{"compound": "Na2Li2SrP2", "space_group": "R-3m", "method": "vdW-DF-cx", "hole mass (harmonic mean over directions) [m_e]": 0.414}
{"compound": "PdAgN2", "space_group": "P63/mmc", "method": "r2SCAN meta-GGA", "energy of formation [eV/atom]": 1.0}
{"compound": "KInSe2", "space_group": "P-3m1", "system": "lattice parameters set to KScSe2 values", "method": "HSE06 hybrid DFT", "calculated smallest direct gap [eV]": 2.323, "experiment": "KInSe2 (C2/c): band gap 2.71 eV (film, UV/visible spectroscopy)"}
{"compound": "WC-type niobium mononitride", "system": "biaxially strained by -1% in the (10-10) plane", "method": "HSE06 hybrid DFT", "calculated band gap [eV]": 0.0, "experiment": "unstrained NbN (Fm-3m): band gap 0 eV (a metal, no gap)"}
{"compound": "Ba2CdB2O6", "space_group": "C2/m", "method": "DFT-LDA", "calculated band gap [eV]": 3.4}
{"compound": "Ba2Cu3Se5", "space_group": "Cmmm", "method": "optPBE-vdW", "density of states within about 0.2 eV of the Fermi level [states/eV per atom]": 0.386}
{"compound": "Cs2Hg3Pb2S8", "space_group": "P-1", "method": "r2SCAN meta-GGA", "calculated band gap [eV]": 1.3}
{"compound": "ScIn2N3", "space_group": "Imm2", "method": "TASK", "calculated smallest direct gap [eV]": 2.075}
{"compound": "BaTl2Te4", "space_group": "Cccm", "method": "DFT (PBEsol)", "energy of formation [eV/atom]": -0.6}
{"compound": "RbFeSe2", "space_group": "C2/c", "method": "DFT (PBEsol)", "net moment [μB/atom]": 0.0}
{"compound": "Zr5Hg", "space_group": "P4/mmm", "method": "HISS", "density of states within about 0.2 eV of the Fermi level [states/eV per atom]": 0.948}
{"compound": "Ge2S3Se", "space_group": "Cm", "method": "vdW-DF3-opt1", "energy of formation [eV/atom]": -0.3}
{"compound": "ordered Bi2S0.5Se2.5", "space_group": "C2/m", "method": "r2SCAN meta-GGA", "lattice constant a [Å]": 18.37, "lattice constant b [Å]": 4.164, "lattice constant c [Å]": 8.242, "density [g/cm³]": 6.829, "mean distance to the nearest neighbour [Å]": 2.764, "β of the conventional cell [°]": 103.0}
{"compound": "Yb3LuCo8", "space_group": "P-4m2", "method": "HSE06 hybrid DFT", "net moment [μB/atom]": 0.9}
{"compound": "RhPSe", "space_group": "P213", "system": "at 10 GPa", "method": "r2SCAN+rVV10", "volume [Å³/atom]": 15}
{"compound": "PdSe2F", "space_group": "C2221", "system": "+3% uniaxial strain parallel to [100]", "method": "MACE-MPA-0 (machine-learned potential)", "volume [Å³/atom]": 20}
{"compound": "IrWO5", "space_group": "Amm2", "method": "rMS-RPBEl", "density of states within about 0.2 eV of the Fermi level [states/eV per atom]": 0.246}
{"compound": "scheelite-type CaMoO4", "space_group": "I41/a", "method": "r2SCAN meta-GGA", "lowest optical phonon at the zone centre (negative if imaginary) [cm⁻¹]": 113.4, "mean lattice thermal conductivity at 300 K [W/(m K)]": 3.417, "lattice thermal conductivity across the c axis at 300 K [W/(m K)]": 3.515, "lattice thermal conductivity along the c axis at 300 K [W/(m K)]": 3.223, "mean lattice thermal conductivity at 300 K with a single isotope of each element [W/(m K)]": 3.453, "experiment": "thermal conductivity 0.04 W/(cm K) (scheelite, single crystal), thermal conductivity 3.95 W/(m K) (in the basal plane, 295 K, quoted from Flournoy and Brixner 1965), thermal conductivity 3.8 W/(m K) (tetragonal, along c, 300 K)"}
{"compound": "SbI3Br2Cl6", "space_group": "P-1", "method": "rVV10", "calculated smallest direct gap [eV]": 0.547}
{"compound": "LaBN2", "space_group": "R-3m", "method": "M08-HX", "calculated smallest direct gap [eV]": 6.556}
{"compound": "Cd2Zn3S4Te", "space_group": "R3m", "method": "r2SCAN+D4", "volume [Å³/atom]": 23}
{"compound": "Ba2ZnIn", "space_group": "P4/mmm", "method": "HSE06 hybrid DFT", "bulk modulus [GPa]": 22}
{"compound": "wurtzite gallium(III) arsenide", "method": "r2SCAN meta-GGA", "bulk modulus [GPa]": 72, "experiment": "GaAs (F-43m): bulk modulus 75.4 GPa (single crystal, 298 K, from single-crystal elastic constants)"}
{"compound": "TeSe2", "space_group": "P41212", "method": "HSE06 hybrid DFT", "calculated band gap [eV]": 1.2}
{"compound": "LaY4", "space_group": "I4/m", "method": "HSE06 hybrid DFT", "calculated band gap [eV]": 0.0}
{"compound": "ScPdAg", "space_group": "P63/mmc", "method": "DFT (PBEsol)", "bulk modulus [GPa]": 119}
{"compound": "BaAu2Sb2", "space_group": "P21/m", "method": "PET-OMat-S (machine-learned potential)", "remark": "without LO-TO splitting", "top optical phonon [cm-1]": 147}
{"compound": "Ca3NbVO8", "space_group": "Cm", "method": "r2SCAN0", "remark": "doubtful: the cell and its end members may not have kept one structure", "energy of mixing from Ca3V2O8 and Ca3Nb2O8 in the C2/m structure [meV/atom]": 13.84}
{"compound": "LaSc2NO2", "space_group": "P-3m1", "method": "r2SCAN meta-GGA", "energy of formation [eV/atom]": -2.9}
{"compound": "Y4SnN2S", "space_group": "P-6m2", "method": "HSE06 hybrid DFT", "density of states within about 0.2 eV of the Fermi level [states/eV per atom]": 0.265}
{"compound": "In2GaBSb2As2", "space_group": "Pmm2", "method": "r2SCAN meta-GGA", "remark": "without LO-TO splitting", "top optical phonon [cm-1]": 538}
{"compound": "FePd2Cu", "space_group": "P4/mmm", "system": "-0.75% uniaxial strain parallel to [001]", "method": "DFT (PBEsol)", "density of states within about 0.2 eV of the Fermi level [states/eV per atom]": 0.678, "mean Fermi velocity [10⁵ m/s]": 4.405, "spin polarisation near the Fermi level [%]": -52.60, "largest spin moment on one atom [μB]": 3.013, "energy relative to the unstrained cell [meV/atom]": 0.225, "uniaxial stress, positive in tension [GPa]": -0.532}